First-principles data

* Al<sub>2</sub>Na<sub>2</sub>Po<sub>3</sub>Te (Fmm2): GGA-PBEsol (remark: doubtful) static dielectric constant 18
* Co3Pt6Ni2Pd (P-1): MACE-MPA-0 (machine-learned potential) incompressibility 226 GPa
* KNa2Au3SbP (R3m), +1.6% biaxial strain in the (0001) plane: GGA-PBEsol strain energy 2.098 meV atom⁻¹, average in-plane stress (tensile positive) 0.841 GPa
* HfSe<sub>3</sub>TeW (P3m1), fixed WTiSe<sub>3</sub>Te cell: HSE06 hybrid DFT calculated electronic band gap 0.0 eV
* AlCs<sub>3</sub>H<sub>3</sub>Sb<sub>3</sub>Sc<sub>2</sub> (R3): DFT-LDA (remark: doubtful) hole effective mass (harmonic mean over directions) 3.093 m₀
* Ag: r2SCAN meta-GGA V/N 17 Å^3/atom; vs experiment: volume 16.87 Å³/atom (diffraction)
* BaSrPdAl (R3m): rev-vdW-DF2 V/N 36 Å^3/atom
* TiIn (P4/mmm): GGA-PBEsol (remark: without LO-TO splitting) top zone-centre optical mode 239 1/cm
* Al<sub>4</sub>CuPtY<sub>2</sub> (Amm2): TM (remark: doubtful: it includes the strain energy of another functional's geometry) heat of formation -0.7 eV per atom
* Pb5Si3 (Pm): r2SCAN meta-GGA N(E) within ~0.2 eV of E<sub>F</sub> 0.172 states/eV per atom
* AlCNSi (P3m1), pressure: 2 GPa: WC calculated electronic band gap 3.3 eV
* AlPt<sub>2</sub>W (P4/mmm): DFT-LDA N(E) within ~0.2 eV of E<sub>F</sub> 0.657 states/eV per atom, average v<sub>F</sub> 4.391 10⁵ m/s
* Cs<sub>2</sub>SnTe<sub>4</sub>Zn<sub>2</sub> (C2/m): DFT-LDA hole effective mass (harmonic mean over directions) 0.685 m₀
* I<sub>4</sub>NbZn (C2/m), fixed NbCdI<sub>4</sub> cell: BEEF-vdW N(E) within ~0.2 eV of E<sub>F</sub> 0.757 states/eV per atom
* AlInP<sub>2</sub> (R3m), +3% biaxial strain parallel to (11-20), zero out-of-plane strain: GGA-PBEsol (remark: doubtful) static dielectric constant 13
* BaCaAs2 (P-6m2), +1% uniaxial strain along [1-100]: HSEsol+SOC V/N 31 Å^3/atom